Simulation summary

MEAM (force field) predicts that Fe4Al3 [I4/mmm] (+3% uniaxial strain along [001]) has a V/N of 12.7 A^3/atom.

r²SCAN+rVV10 gives TiZr4S3Se7 [P3m1] a V/N of 24.1 A^3/atom.

LDA predicts that ordered CuAlSe₀.₅S₁.₅ [C2] (-1% axial strain in the [010] direction) has a V/N of 18.3 A^3/atom.

rVV10 gives AsFCl2 [Cm] (at 4.5 GPa) a V/N of 20.3 A^3/atom.

rVV10 predicts that Pt₃STe₅ [R3] has a V/N of 25.4 A^3/atom.

PBEsol predicts that Ti₂GeC [R3m] has a V/N of 13.0 A^3/atom.

SevenNet-l3i5 (machine-learned potential) predicts that Sc₂ZrN₃ (scandium zirconium nitride) [I4/mmm] has a V/N of 11.8 A^3/atom.

r²SCAN+SOC gives MgTlF3 [Pm-3m] a V/N of 13.6 A^3/atom.

r²SCAN+D4 gives GaS (gallium sulfide) [Pnnm] a V/N of 22.1 A^3/atom. Experimentally, GaS (P63/mmc) has a volume of 21.57 Å³/atom (diffraction).

TM predicts that intermetallic Hf₂RhAu₃ [P4mm] (+0.5% axial strain in the [110] direction) has a V/N of 17.5 A^3/atom.

PBEsol predicts that intermetallic Ti₂InZn [P4/mmm] has a V/N of 16.6 A^3/atom.

PBEsol predicts that RbPtH₂ (rubidium platinum hydride) [Cmcm] has a V/N of 20.0 A^3/atom.

rVV10 predicts that NbWS₂Te₂ [P6̄m2] has a V/N of 22.9 A^3/atom.

PET-MAD-S 1.6 (machine-learned potential) gives ordered Ba₀.₅Ca₀.₅ [P6₃/mmc] a V/N of 52.5 A^3/atom.

PET-OMat-S (machine-learned potential) gives B₂PAs [Pmc2₁] a V/N of 12.8 A^3/atom.

r2SCAN predicts that ordered Sc₀.₂₅Al₀.₇₅N [P3m1] (+0.5% (0001) biaxial strain) has a V/N of 11.4 A^3/atom.